According to r²SCAN+rVV10, intermetallic SrBi$_{3}$ [Pm-3m] has a reflectance (λ = 450 nm) of 72 %, a reflectance (λ = 550 nm) of 74 %, a reflectance (λ = 633 nm) of 78 % and a reflectance (λ = 650 nm) of 78 %.

According to r²SCAN+U+rVV10, MnGe$_{5}$Cl$_{12}$ [C2/m] has a theoretical E$_{g}$ of 2.86 eV.

According to r²SCAN+rVV10, HfGeTe3 [Pnma] has a m$_{e}$* of 0.39 m_e.

At the r²SCAN+rVV10 level, PaZrI6 [P-31m] shows a max. atomic-sphere spin moment m$_{s}$ of 1.28 Bohr magnetons.

At the r2SCAN level, intermetallic Ag$_{2}$Au$_{5}$Zn$_{4}$ [P-1] shows a principal component of the electric field gradient at the silver site of 3.64 ×10²¹ V/m² and an asymmetry parameter of the electric field gradient at Ag of 0.64.

At the r2SCAN level, intermetallic LaCu$_{5}$Ga$_{2}$ [Immm] shows a ρλ along the worst axis of 16.1 ×10⁻¹⁶ Ω m².

At the r2SCAN level, intermetallic ZrCuZn$_{3}$ [P2$_{1}$/m] shows a L* of 76, a redness (a*) of 3, a CIE b* of 3 and a colour coordinate C* (CIELAB) of 4.

In experiments on Ca2InNbO6 (P21/c), the volume is 12.52 Å³/atom (diffraction). At the r2SCAN level, Ca2InNbO6 [P21/c] shows a volume of 12.5 Å³ per atom.

According to r2SCAN, the yttrium palladium silicide Y$_{2}$PdSi$_{3}$ [Imm2] has a first-neighbor distance r(Si–Si) of 2.32 Å, a shortest Pd–Si distance of 2.34 Å and a shortest Y–Si distance of 3.05 Å.

At the HSE06 level, Zn$_{4}$SeS$_{3}$ [P-43m] shows a theoretical direct band gap of 3.03 eV and a theoretical electronic band gap E$_{g}$ with SOC included of 2.98 eV.

At the HSE06 level, In2CrF6 [C2/m] shows a theoretical E$_{g}$ of 0.00 eV.

At the r2SCAN level, intermetallic Sr$_{3}$La [P-6m2] shows a saturation magnetization of 0.056 T and an electron spin polarisation at ε$_{F}$ of 34 %.

According to r2SCAN, intermetallic Sc$_{6}$Pt$_{5}$Ga [P2/m] (remark: metallic, and in good metals electrons carry most of the heat) has a Pugh's ductility index (B/G) of 3.39, a longitudinal speed of sound of 4.26 km/s, a transverse acoustic velocity of 1.96 km/s, an average sound velocity of 2.21 km/s, a Debye temperature θ$_{D}$ of 251 K and a theoretical minimum κ$_{L}$ of 0.66 W/mK.

According to r²SCAN shifted to the HSE06 gap, K$_{2}$C$_{2}$O$_{4}$ [Pbam] has a threshold energy for direct absorption of 1 per micrometer of 6.35 eV, a theoretical blueshift of the absorption onset from the bandgap of 1.91 eV, a threshold energy for direct absorption of 10 per micrometer of 6.52 eV, an α$_{dir}$(589 nm) of 0.00 per μm and an ideal solar conversion efficiency of a 0.5 micron thick PV cell without phonon-assisted absorption of 0.0 %.

At the r²SCAN+rVV10 shifted to the HSE06 gap level, the strontium tin sulfide Sr$_{4}$SnS$_{5}$ [I4] shows a static index of refraction (electronic only) of 2.36, an electronic dielectric constant of 5.55, an index of refraction at 589 nm of 2.55, a birefringence Δn at long wavelengths of 0.073, a birefringence value (Δn) at λ = 589 nm of 0.212 and an Abbe number V$_{d}$ of 6.4.

According to r2SCAN, intermetallic ScZrAl$_{4}$ [F-43m] (remark: metallic, and in good metals electrons carry most of the heat) has a κ$_{e}$ (Wiedemann–Franz, 300 K) of 44 W/mK, a Pugh's ductility index (B/G) of 1.14, a longitudinal speed of sound of 7.87 km/s, a transverse acoustic velocity of 5.00 km/s, an average sound velocity of 5.50 km/s, a Debye temperature θ$_{D}$ of 628 K and a theoretical minimum κ$_{L}$ of 1.5 W/mK.